When C2 Ti1 W1 (R3̄m, no. 166) is calculated with PBE, the density is 10.34 g/cc, the formation energy with respect to competing phases is 64 meV atom⁻¹, the crystal binding energy relative to isolated atoms is 7.77 eV per atom and the density of states at the Fermi energy is 0.31 per eV per atom.
We ran r2SCAN on As4 Se5 Te1 (P1, no. 1) and found that its V/N is 31.9 Å3/atom.
When Hg2 I1 Te1 (Cmcm, no. 63) is calculated with HSE06, the calculated band gap is 1.67 eV.
When hafnium zirconate (HfZrO₄) (P2₁, no. 4) is calculated with r2SCAN, the V/N is 11.7 Å3/atom.
We ran PBEsol+DMFT at 600 K with a fixed double counting, paramagnetic on Bi2 Si1 Ti5 (I4/mcm, no. 140) (double counting: fixed, kelvin: 600) and found that its gap in the paramagnetic DMFT spectral function is 0.0 eV, its DMFT mass renormalization is 1.3, its DMFT Sommerfeld coefficient C_el/T per formula unit is 21.6 mJ/(mol K²), its largest long-lived local moment along one axis in paramagnetic DMFT is 0.2 Bohr magnetons and its maximum DMFT instantaneous local moment √⟨m_z²⟩ is 1.70 Bohr magnetons.
We ran PBE on Li1 O4 Rb1 W1 (I4̄, no. 82) and found that its V/N is 19.8 Å3/atom.
When pretulite (scandium(III) phosphate) is calculated with PBE, the rigidity modulus is 77 GPa and the Young's modulus is 196 GPa.
When caesium dithionate (Cs₂S₂O₆) (P6₃mc, no. 186) is calculated with r2SCAN+rVV10, the magnetic moment is 0.00 μB/atom.
When Mo5Si3C (P63/mcm) is calculated with r2SCAN, the V/N is 13.3 Å3/atom.
We ran r2SCAN on Ba3CaRu2O9 (P-3m1) and found that its magnetic moment is 0.00 μB/atom.
We ran r2SCAN on Ir4 W1 Zr1 (P4/mmm, no. 123) and found that its density is 18.86 g/cc, its formation energy with respect to competing phases is 8 meV atom⁻¹, its crystal binding energy relative to isolated atoms is 7.65 eV per atom and its density of states at the Fermi energy is 0.53 per eV per atom.
When uranium(V) oxide (U₂O₅) (Pbam, no. 55) is calculated with r2SCAN+rVV10, the V/N is 15.9 Å3/atom. Experimentally, U2O5 (Pnma) has a volume of 16.04 Å³/atom (diffraction).
When F4 Li1 Mo1 (Pbcn, no. 60) is calculated with r2SCAN+U, the density is 4.32 g/cc and the formation energy with respect to competing phases is -10 meV atom⁻¹.
When K7Ni4S2F7 (Cmmm) is calculated with r2SCAN (remark: the magnetic order is undecided), the magnetic moment is 0.07 μB/atom.
We ran r2SCAN on Ge1 Li1 Th1 (I4/mmm, no. 139) and found that its density is 7.37 g/cc, its crystal binding energy relative to isolated atoms is 4.38 eV per atom and its density of states at the Fermi energy is 0.59 per eV per atom.
We ran a test of r2SCAN's magnetic order (no splitting calculated) on layered Li₂MnO₃ (C2/m, no. 12) and found that its HSE06 mean altermagnetic band splitting is 0.000 eV.
We ran PBE on ThCr2Si2-type KNi2Se2 (I4/mmm) and found that its density is 5.09 g/cc, its formation energy with respect to competing phases is 52 meV atom⁻¹, its crystal binding energy relative to isolated atoms is 3.64 eV per atom and its density of states at the Fermi energy is 1.18 per eV per atom.
When Na5 S3 Zr2 (P6̄m2, no. 187) is calculated with r2SCAN, the magnetic moment is 0.05 μB/atom.
When Cu1 Ge2 Li1 Y2 (Pmmn, no. 59) is calculated with r2SCAN, the magnetic moment is 0.00 μB/atom.
We ran r2SCAN+rVV10 on Bi7 Mg3 (R3̄m, no. 166) and found that its V/N is 32.7 Å3/atom.
We ran PBE on Mn3 Pd5 (Cmmm, no. 65) and found that its formation energy from the elements is -0.27 eV per atom.
When Co9 P1 (R32, no. 155) is calculated with r2SCAN, the formation energy from the elements is -0.02 eV per atom.
When Ta9C8O2 (R-3m) is calculated with r2SCAN+rVV10, the V/N is 11.2 Å3/atom.
We ran r2SCAN on U2Hf (P6/mmm) and found that its formation energy from the elements is 0.08 eV per atom.